r²SCAN+SOC gives a titanium-for-scandium substitution (next to 1 Co, 4 Rh, 6 Sc and 3 Zn) in Co1 Rh2 Sc4 Zn1 (R-3m) (1 in 16) a density of states within about 0.4 eV of the Fermi level of 0.511 states/eV per atom.
optB88-vdW predicts that a neutral arsenic-on-selenium antisite defect in As1 Cl1 Se1 (C2/m) (36-atom cell, from the pure elements) (remark: doubtful: it includes the strain energy of another functional's geometry) has a formation energy of 1.09 eV.
HSE06 gives Cu substituting for Ru (site 1 of 4) in Ru7CoAl8 (Cmmm) (1 in 14) a density of states within about 0.4 eV of the Fermi level of 0.401 states/eV per atom.
r²SCAN+rVV10 predicts that Heusler NbNi₂Sn has a density of states within about 0.2 eV of the Fermi level of 0.506 states/eV per atom and a mean Fermi velocity of 4.205 10⁵ m/s.
r²SCAN+D3(BJ) predicts that Hf3 S2 Se6 Zr1 (Pm) has a volume of 24.7 Å³/atom.
SevenNet-0 (machine-learned potential) predicts that Ag2 Cu2 Li1 Zn4 (Immm) has a shear modulus (Hill average) of 13.51 GPa, a Young's modulus (Hill average) of 38.37 GPa, a highest zone-centre vibration of the computed cell of 334.8 cm⁻¹, an energy of mixing from LiAg4Zn4 and LiCu4Zn4 in the I4/mmm structure of 21.69 meV/atom, a Poisson's ratio (Hill average) of 0.420 and a longitudinal speed of sound in a polycrystal of 3.571 km/s.
r²SCAN+SOC gives neutral interstitial carbon in Au5 Ca4 Si3 (Cm) (36-atom cell) a density of states within about 0.4 eV of the Fermi level of 0.331 states/eV per atom.
HSE06 predicts that Mo5Al3 (I4/mcm) has a density of states within about 0.4 eV of the Fermi level of 0.441 states/eV per atom.
r²SCAN+SOC gives O substituting for N (next to 1 Hf, 1 Ti and 4 Zr) in HfZr3TiN5 (I4mm) (20% O) a density of states within about 0.4 eV of the Fermi level of 0.364 states/eV per atom.
optB88-vdW gives a (110)-oriented surface of Hf1 Sc1 Zn2 (P4/mmm) (9.2 Å film) (remark: doubtful: it includes the strain energy of another functional's geometry) a surface energy of 1.72 J/m2.
PET-OMat-S (machine-learned potential) gives the (110) surface of ScNbCo2 (P4/mmm) (4.3 Å film) a surface energy of 1.43 J/m2.
In the lab, undoped CuAlSe2 (I-42d) shows a band gap of 2.7 eV. HSE06 gives an arsenic-for-copper substitution in chalcopyrite CuAlSe₂ (12.5% As) a calculated widest gap near the Fermi level of 1.655 eV and a calculated gap between filled and empty levels of 1.655 eV.
HSE06 predicts that Cr5 Ge2 Mn3 Si2 W4 (Fmm2) (remark: doubtful: it includes the strain energy of another functional's geometry) has an energy of mixing from W2Mn4GeSi and W2Cr4GeSi in the P4/mmm structure of -133.6 meV/atom.
HSE06 predicts that a (0001)-oriented surface of Ce1 Cl6 Cs2 (P-3m1) (12.0 Å film) has a surface energy of 0.04 J/m2.
PBEsol predicts that an aluminum-for-scandium substitution in rock-salt ScSe (1 in 16) has a density of states within about 0.4 eV of the Fermi level of 0.542 states/eV per atom.
HSE06 gives a neutral missing palladium atom in Pd1 S2 V1 (P-6m2) (36-atom cell) a density of states within about 0.4 eV of the Fermi level of 0.421 states/eV per atom.
r2SCAN predicts that Au2 Ta1 Zr2 (I4/mmm) has a volume of 19.5 Å³/atom.
r2SCAN gives Ba3Au4In2 (C2/m) a density of states within about 0.4 eV of the Fermi level of 0.585 states/eV per atom.
LDA gives Rh4Co (C2/m) a net magnetic moment of 0.34 μB/atom.
PBEsol predicts that a (010)-oriented surface of In1 Pt2 Y1 (P2₁/m) (10.9 Å film) (remark: doubtful) has a density of states within about 0.2 eV of the Fermi level of 0.533 states/eV per atom.
PBEsol+DMFT predicts that neutral interstitial helium in Hf1 O7 Si2 V1 (C2) (33-atom cell) has a largest lasting moment of a d shell in the paramagnet of 2.949 μB and a largest instantaneous moment of a d shell of 3.008 μB.
HSE06 predicts that Al2 N4 Sc1 Y1 (P2/m) has a calculated widest gap near the Fermi level of 1.749 eV and a calculated gap between filled and empty levels of 1.749 eV.
r²SCAN+D3(BJ) predicts that TiSn2PtS8 (P2/m) has a lattice constant a of 6.229 Å, a lattice constant b of 3.568 Å and a lattice constant c of 11.43 Å.
r²SCAN+rVV10 gives an ultrathin sheet of Mn1 Se4 Ti1 (C2/m) (2 layers) a mean distance to the nearest neighbour of 2.504 Å, a height between the outermost atoms of 9.119 Å and a mean spacing of the layers of 6.095 Å.
PBEsol predicts that a gallium-for-indium substitution in In1 K3 P2 (Ibam) (12.5% Ga) has a calculated widest gap near the Fermi level of 0.810 eV and a calculated gap between filled and empty levels of 0.810 eV.
PET-MAD-S 1.6 (machine-learned potential) predicts that Bi3 Sb1 Ti4 (R3) has a bulk modulus of 89 GPa.
Measurements on Na3 O4 Sb1 (P2/c) find a volume of 12.21 Å³/atom (diffraction). SevenNet-0 (machine-learned potential) gives Na3 O4 Sb1 (P4₁22) a volume of 12.7 Å³/atom.
PBEsol predicts that Co4 Ni3 Pd1 (P-6m2) has a volume of 11.0 Å³/atom.
rVV10 gives a sheet of MnFeS2 (P-4m2) (2 layers) (remark: doubtful) a spin polarisation near the Fermi level of 53.18 % and a largest spin moment on one atom of 2.885 μB.
r2SCAN gives a (110)-oriented surface of Cu1 Sc1 Y1 (I4mm) (7.0 Å film) a calculated band gap of 0.00 eV.
r2SCAN predicts that the (110) surface of Cs2PtF6 (Fm-3m) (6.3 Å film) has an ionization energy of 6.90 eV.
MS1 predicts that a neutral Ti-on-Hf antisite in HfTi2N3 (P4/nmm) (48-atom cell, from the pure elements) (remark: doubtful: it includes the strain energy of another functional's geometry) has a formation energy of -0.14 eV.